GW (G₀W₀@r²SCAN) run on HfS2 (R-3m) finished: computed smallest direct gap = 3.365 eV
HISS run on Li2O (Pnma), -1% uniaxial strain along [010] finished: computed smallest direct gap = 8.712 eV
PBEsol run on RbNaMg2P2 (P4mm) finished: computed smallest direct gap = 1.290 eV
r²SCAN+rVV10+SOC run on MgTlBiCl6 (P312), +2.4% biaxial strain in the (11-20) plane, other dimensions held finished: computed smallest direct gap = 3.072 eV
HSE06+D3 run on Zn2Al2S2Se3 (P-3m1) finished: computed smallest direct gap = 1.749 eV
HSE06 run on BaSe3 (P-421m), under 0.5 GPa pressure finished: computed smallest direct gap = 2.024 eV [experiment: BaSe3 (P-421m) at ambient pressure: smallest direct gap 1.7 eV (powder, optical absorption edge)]
vdW-DF3-opt1 run on Sn3Ge2S10 (P-3m1), (0001) biaxial strain, ε∥ = -2.4%, ε⊥ = 0 finished: computed smallest direct gap = 0.906 eV
r²SCAN+D3(BJ)-ATM run on In2GaAl2As5 (I-4m2) finished: computed smallest direct gap = 0.996 eV